First-principles data

According to DFT-PBEsol, InN₇Sc₅Y (No. 8) (+2% biaxial strain in the (001) plane) has a longest distance from Y to its first shell of neighbours of 2.376 Å and a strain normal to the (001) plane of -1.136 %. At the PBE+D3(BJ) level, GeS₂ (germanium disulfide) (No. 137) (-4.5% biaxial strain in the (001) plane) shows a computed band gap of 1.40 eV. When unstrained GeS2 (phase not stated) is measured, the band gap is 3.4 eV. According to SCAN, ordered TaNbCTe₀.₅S₀.₅ (No. 25) (+1% uniaxial strain along [010]) has a density of states within about 0.2 eV of the Fermi level of 0.307 states/eV per atom. At the DFT-PBE level, PbSb2O6 (R-3m) shows a volume of 13.5 Å³/atom. In experiments on PbSb2O6 (P-31m), the volume is 14.54 Å³/atom (diffraction). According to PBE+D3(BJ), a freestanding sheet of ordered Ge₀.₅Sn₀.₅SSe (-1.2% biaxial strain in its plane) (remark: doubtful: the gap is so narrow that the bands may be inverted) has a mean electron effective mass of 0.33 m_e. At the DFT-PBEsol level, Co₃Ge₂SiTi₃ (No. 189) (+1% biaxial strain in the (0001) plane) shows a spin polarisation near the Fermi level of 8.25 %, a largest spin moment on one atom of 0.228 μB, an energy relative to the unstrained cell of 1.477 meV/atom and a mean in-plane stress, positive in tension of 2.015 GPa. At the MACE-MPA-0 (machine-learned potential) level, NbS₅Ta (No. 107) shows a lowest optical phonon at the zone centre (negative if imaginary) of -91.12 cm⁻¹. According to rev-vdW-DF2, 1T-platinum diselenide (No. 164) (-4.5% biaxial strain in the (0001) plane) (remark: doubtful: it relaxed to a cell whose proportions differ from the given one's by over 8%; without LO-TO splitting) has a highest zone-center phonon frequency of 230 cm-1. According to SevenNet-0 (machine-learned potential), SnSiO4 (F-43m) has a lowest optical phonon at the zone centre (negative if imaginary) of -115.2 cm⁻¹. According to PET-MAD-S 1.6 (machine-learned potential), As₃CsHg₄ (No. 123) (remark: doubtful: it relaxed to a cell whose proportions differ from the given one's by over 8%) has a formation energy of -0.02 eV/atom. According to PW91, Co₃Cu₃NiZn (No. 187) (at 6 GPa) has a density of states within about 0.2 eV of the Fermi level of 0.809 states/eV per atom, a spin polarisation near the Fermi level of -52.60 % and a largest spin moment on one atom of 1.493 μB. According to PBE+U, LiMnNaO₃ (No. 43) has a largest spin moment on one atom of 3.210 μB.